Computed values

## AlCu in R-3m, (10-10) facet, 5.6 Å thin film
DFT (PBE) results
workfunction: 4.4 eV

## C5Ta2Zr3 in R-3m, (100) facet, 8.4 Å thin film
DFT (PBE) results
workfunction: 4.6 eV

## InSc2 in P63/mmc, (11-20) facet, 7.6 Å thin film
PBE+D2 results
workfunction: 3.8 eV

## Cu3Sn in Pmmn, (100) facet, 8.7 Å thin film
DFT (PBEsol) results
workfunction: 4.6 eV

## Al3Ni2Ti in P-3m1, (10-10) facet, 9.7 Å thin film
DFT (LDA) results
workfunction: 4.2 eV

## MoPt2 in Immm, (010) facet, 7.9 Å thin film
DFT (PBE) results
workfunction: 4.9 eV

## CoNiSi2 in Pmn21, (010) facet, 15.6 Å thin film
DFT (PBEsol) results
workfunction: 5.0 eV

## ordered Hf0.5Ti0.5Ge in Amm2, (010) facet, 5.7 Å thin film
DFT (LDA) results
workfunction: 4.1 eV

## S2Ta, Bi incorporated on the Ta sublattice (Bi(Ta)) in a sheet, 1 out of 12
DFT (r2SCAN) results
workfunction: 5.2 eV

## WTe2 in Pmn21, sheet, 2 layers
rVV10 results
workfunction: 4.5 eV
experimental value: WTe2 (Pmn21): work function = 4.9 eV ((001) face, laser ARPES)

## FeMnTiV in P4mm, (110) facet, 8.1 Å thin film
DFT (PBEsol) results
remark: doubtful
workfunction: 4.7 eV

## CuFe in P4/mmm, (110) facet, 3.5 Å thin film
RPBE results
workfunction: 4.3 eV

## TaWSi4 in Cmmm, (010) surface, 11.9 Å film
DFT (PBE) results
workfunction: 4.4 eV

## LiZn, (111) slab, ca. 14 Å thick
DFT (PBEsol) results
workfunction: 3.0 eV

## Cd3Sc in P63/mmc, (0001) facet, 4.8 Å thin film
DFT (PBEsol) results
workfunction: 4.1 eV

## Co3Mn in Pmmm, (110) facet, 6.1 Å thin film
DFT (PBE) results
workfunction: 4.7 eV